Computed values

Crystal  Symmetry  Functional  Volume [Å³/atom]  experiment
In2Al  C2/c  DFT (PBEsol)  23  -
Ba2FeSe  P2_1/m  r2SCAN meta-GGA  36  -
CuSn2GaO4  C2/m  DFT (PBEsol)  14  -
LiRaAgAs2  I-4m2  r²SCAN+SOC  24  -
Ce2S3  Pnma  MACE-MPA-0 (machine-learned potential)  23  volume = 24.27 Å³/atom (diffraction)
zinc-blende InP  F-43m  DFT (PBEsol)  25  volume = 25.27 Å³/atom (diffraction)
Co3Tl2O8  C2/m  DFT (PBEsol)  11  -
Cs2La2SnPbF12  P3  r2SCAN meta-GGA  17  -
ZrTi3Si2  Fmm2  DFT (PBEsol)  16  -
V2CO  Cmcm  DFT (PBEsol)  9  -
V4W3Mn  P4/mmm  r2SCAN meta-GGA  14  -
Rh7Si  Pmm2  GFN1-xTB (tight binding)  14  -